- Li$_{4}$Cl$_{3}$Br (C2/m), under biaxial strain of +1.2% in the (010) plane: PBEsol unit cell dimension a 12.22 angstrom, unit cell dimension b 3.622 angstrom, c-axis lattice parameter 6.397 angstrom, density 2.549 g cm⁻³, mean NN distance 2.542 angstrom, minimum first-shell distance around Li 2.516 angstrom
- Bi2ScAlO6 (P4/mmm): PET-OMat-S (machine-learned potential) volume per atom 12.2 Å3/atom
- cobalt aluminide (CoAl) (Pm$\bar{3}$m), lattice fixed to that of RuAl: LDA (VWN) net spin moment 0.00 Bohr magnetons per atom
- gallium(II) telluride (GaTe) (P6$_{3}$mc): HSE06@PBE calculated lowest direct band-gap energy E$_{dir}$ 1.084 eV; vs experimental value: GaTe (P63/mmc): smallest direct gap = 1.45 eV (film, optical transmission)
- Nd₃FeO₆ (Cmc2₁): PBE+U formation energy -3.29 eV per atom
- ruthenium aluminide (RuAl) (P2$_{1}$3): LDA lowest optical-branch frequency at the BZ center (negative for an imaginary mode) 119.9 cm^-1
- Zn$_{3}$MgS$_{4}$ (Pm$\bar{3}$m): LDA (remark: doubtful) electronic DOS in a window of about ±0.2 eV centered on the Fermi energy 0.110 states/eV per atom
- K4ZnP2 (C2221), +4.5% biaxial strain in the (001) plane: r²SCAN CBM effective mass 0.27 m_e
- lead metastannate (PbSnO$_{3}$) (Amm2): LDA calculated band-gap energy 0.99 eV; vs experimental value: PbSnO3 (Fd-3m): band gap = 2.8 eV (powder, UV-vis diffuse reflectance)
- GaCuBaP$_{2}$ (I$\bar{4}$m2): PBEsol volume per atom 19.7 Å3/atom
- GaIn$_{2}$ScO$_{6}$ (R3): PBEsol unit cell dimension a 5.347 angstrom, c-axis lattice parameter 14.17 angstrom, density 6.250 g cm⁻³, mean NN distance 2.043 angstrom, minimum first-shell distance around Ga 1.970 angstrom, distance from Ga to its farthest first-shell neighbor 2.087 angstrom
- AlIn$_{5}$P$_{6}$ (P$\bar{4}$m2): WC (remark: doubtful: it includes the strain energy of another functional's geometry) formation energy -0.25 eV per atom
- Ti2PtAu (P4/mmm), on the lattice of Ti2PtCu: PBEsol electronic DOS in a window of about ±0.2 eV centered on the Fermi energy 1.299 states/eV per atom
- Al$_{2}$Hf$_{3}$Ca$_{3}$C$_{2}$ (P$\bar{4}$m2), uniaxial strain ∥ [110]: +0.5%: MACE-MPA-0 (machine-learned potential) energy relative to the unstrained structure 0.245 meV/atom, σ (uniaxial, tension positive) 0.769 GPa
- Sn$_{2}$S$_{3}$Te (P3m1): r2SCAN+rVV10 electronic DOS in a window of about ±0.2 eV centered on the Fermi energy 0.343 states/eV per atom
- TiTaCo2Si2 (Pmn21), +1.5% uniaxial strain along [001], other dimensions held: PBEsol electronic DOS in a window of about ±0.4 eV centered on the Fermi energy 0.658 states/eV per atom, energy relative to the unstrained structure 3.255 meV/atom, σ (uniaxial, tension positive) 5.480 GPa
- W4SeS7 (Cm): r²SCAN calculated lowest direct band-gap energy E$_{dir}$ 1.601 eV
- Sn2CdS3 (P-3m1): HSE06 calculated lowest direct band-gap energy E$_{dir}$ 0.637 eV
- NiPt$_{2}$CoFe$_{4}$ (Amm2): PBEsol distance from Co to its farthest first-shell neighbor 2.703 angstrom
- ZrHfGe$_{2}$O$_{8}$ (I$\bar{4}$): SevenNet-0 (machine-learned potential) volume per atom 10.7 Å3/atom
- InGaS2 (P-6m2): PBE+D3(BJ) stiffness matrix element C13 12.26 GPa, stiffness matrix element C33 36.24 GPa, stiffness matrix element C44 10.14 GPa, Hill-averaged Poisson ratio 0.256
- wurtzite zinc(II) oxide (P6$_{3}$mc): PET-MAD-S 1.6 (machine-learned potential) G$_{VRH}$ 41.24 GPa, E$_{VRH}$ 113.2 GPa, stiffness matrix element C11 207.6 GPa, stiffness matrix element C12 129.9 GPa, stiffness matrix element C13 110.9 GPa, stiffness matrix element C33 218.7 GPa; vs experimental value: shear modulus = 44 GPa (wurtzite, ceramic), Young's modulus = 125 GPa (polycrystal, 298 K), C11 = 209.7 GPa (zincite, single crystal, 298 K), C12 = 121.1 GPa (single crystal, 300 K), C13 = 106.1 GPa (300 K), C33 = 210 GPa (wurtzite, single crystal)
- carbon (C) (Fd$\bar{3}$m): PBE volume per atom 5.7 Å3/atom; vs experimental value: volume = 5.67 Å³/atom (313 K, diffraction)
- SnSiO$_{4}$ (Cmmm), under biaxial strain of -1% in the (010) plane: rigid-ion Morse (force field) volume per atom 9.9 Å3/atom